[PBEsol] tetragonal CSi7 (P-4m2): density of states within about 0.2 eV of the Fermi energy = 0.060 states/eV per atom, shear modulus (VRH average) = 65.88 GPa, Hill-averaged Young's modulus = 164.2 GPa, c11 = 191.2 GPa, c12 = 57.11 GPa, c13 = 72.96 GPa
[r²SCAN] TaMn2P2 (I4/mmm): density of states within about 0.2 eV of the Fermi energy = 0.797 states/eV per atom
[LDA] tetragonal Al3Rh2Ru (P4/mmm): density of states within about 0.2 eV of the Fermi energy = 0.277 states/eV per atom
[HISS] cubic RhFeMnGe (F-43m), (111) plane strained biaxially by -0.8% (remark: doubtful: the run may have ended in a false, metastable or unconverged electronic or spin state): density of states within about 0.2 eV of the Fermi energy = 0.424 states/eV per atom, spin polarisation in the vicinity of the Fermi level = -41.22 %, largest single-site spin moment (m_max) = 3.940 μ_B
[optB86b-vdW+SOC] UCo4Ga (F-43m): density of states within about 0.2 eV of the Fermi energy = 1.226 states/eV per atom
[PBEsol+U] Y5P4S (Immm): density of states within about 0.2 eV of the Fermi energy = 0.177 states/eV per atom
[PBEsol] tetragonal NiPdYBaO5 (P4mm), external pressure of 7.5 GPa: density of states within about 0.2 eV of the Fermi energy = 0.261 states/eV per atom
[mBEEF] orthorhombic Co5Cr (Amm2) (remark: doubtful): density of states within about 0.2 eV of the Fermi energy = 0.877 states/eV per atom, spin polarisation in the vicinity of the Fermi level = -36.12 %, largest single-site spin moment (m_max) = 2.140 μ_B
[r²SCAN] cubic TlMoBr6 (Fm-3m): density of states within about 0.2 eV of the Fermi energy = 0.942 states/eV per atom, spin polarisation in the vicinity of the Fermi level = 100 %, largest single-site spin moment (m_max) = 0.998 μ_B
[HSE06] monoclinic V5Se2S2 (C2/m), (001) plane strained biaxially by +2.4%: density of states within about 0.2 eV of the Fermi energy = 0.426 states/eV per atom, strain energy per atom = 14.07 meV/atom, avg. in-plane stress (+ = tension) = 6.029 GPa
[MS-PBEl] tetragonal Co2KSe2 (I4/mmm) (remark: doubtful: it relaxed to a cell whose proportions differ from the given one's by over 8%): density of states within about 0.2 eV of the Fermi energy = 0.382 states/eV per atom, spin polarisation in the vicinity of the Fermi level = 0.52 %, largest single-site spin moment (m_max) = 2.129 μ_B [experimental value: ordered moment = 0.6 μB (for Co, give or take 0.1, at 3.5 K, by neutron diffraction, on a powder)]
[HISS] MnB (Cmcm), +3% biaxial strain in the (001) plane: density of states within about 0.2 eV of the Fermi energy = 0.232 states/eV per atom, spin polarisation in the vicinity of the Fermi level = -20.41 %, largest single-site spin moment (m_max) = 3.041 μ_B